HfTi4Cr2N7 (R3m) | MACE-MPA-0 (machine-learned potential) | formation energy from the elements -1.4 eV atom⁻¹
epsilon-FeSi (P213) | LAK | formation energy from the elements 0.0 eV atom⁻¹; vs expt.: formation enthalpy -78.8 kJ/mol (298.15 K)
GeSi7 (P-43m) | PET-OMAD-S (machine-learned potential) | formation energy from the elements 0.0 eV atom⁻¹
GeTaCSn (#156) | GGA-PBEsol | formation energy from the elements 0.7 eV atom⁻¹
NiAs2O6 (P-31m) | WC | formation energy from the elements -1.1 eV atom⁻¹
InGaSb<sub>2</sub> (#8), ordered, space group Cm, 56% unlike pairs | r²SCAN (remark: doubtful: it includes the strain energy of another functional's geometry) | formation energy from the elements -0.2 eV atom⁻¹
HfZrH<sub>4</sub> (#227) | GGA-PBE (remark: doubtful: it includes the strain energy of another functional's geometry) | formation energy from the elements -0.5 eV atom⁻¹
Pb<sub>3</sub>SnS<sub>2</sub>Se<sub>2</sub> (#47) | r²SCAN | formation energy from the elements -0.6 eV atom⁻¹
Cs2Cu2Br3Cl3 (Fmm2) | PBE+D3(BJ) | formation energy from the elements -1.2 eV atom⁻¹
Ta<sub>3</sub>VO<sub>10</sub> (#6) | LAK (remark: doubtful: it includes the strain energy of another functional's geometry) | formation energy from the elements -3.0 eV atom⁻¹
C16 Zr<sub>2</sub>Ni (#140) | SevenNet-0 (machine-learned potential) | formation energy from the elements -0.3 eV atom⁻¹; vs expt.: formation enthalpy -93.5 kJ/mol (by direct synthesis calorimetry)
PtPd<sub>3</sub>Ge<sub>4</sub> (#6) | GGA-PBEsol | formation energy from the elements -0.5 eV atom⁻¹
Ti<sub>2</sub>SnO<sub>6</sub> (#21) | MACE-MPA-0+D3(BJ) (machine-learned potential) | formation energy from the elements -2.5 eV atom⁻¹
NbSi<sub>3</sub>C<sub>2</sub>Ge<sub>2</sub> (#156) | LDA | formation energy from the elements 0.1 eV atom⁻¹
CdZn<sub>2</sub>PSb (#99) | PET-OMat-S (machine-learned potential) | formation energy from the elements 0.1 eV atom⁻¹
WRuP<sub>2</sub>I<sub>2</sub> (#187) | GGA-PBE (remark: doubtful: it includes the strain energy of another functional's geometry) | formation energy from the elements 0.4 eV atom⁻¹
BiTaS<sub>4</sub> (#187) | LDA (remark: doubtful: it includes the strain energy of another functional's geometry) | formation energy from the elements -0.5 eV atom⁻¹
K<sub>2</sub>CaSiO<sub>4</sub> (#121) | GGA-PBEsol | formation energy from the elements -2.4 eV atom⁻¹
KLaTi<sub>2</sub>O<sub>6</sub> (#225) | GGA-PBE | formation energy from the elements -3.0 eV atom⁻¹
CoAgCu<sub>2</sub> (#65) | MACE-MPA-0 (machine-learned potential) | formation energy from the elements 0.3 eV atom⁻¹
NbPtS<sub>2</sub>Se<sub>2</sub> (#156) | LDA | formation energy from the elements -0.7 eV atom⁻¹
Zn5S4Se (R3m) | r²SCAN (remark: doubtful: it includes the strain energy of another functional's geometry) | formation energy from the elements -0.9 eV atom⁻¹
Mg<sub>2</sub>CdZnS<sub>4</sub> (#123) | SevenNet-l3i5 (machine-learned potential) | formation energy from the elements -0.9 eV atom⁻¹
NaCuSe (#129) | GGA-PBEsol | formation energy from the elements -0.6 eV atom⁻¹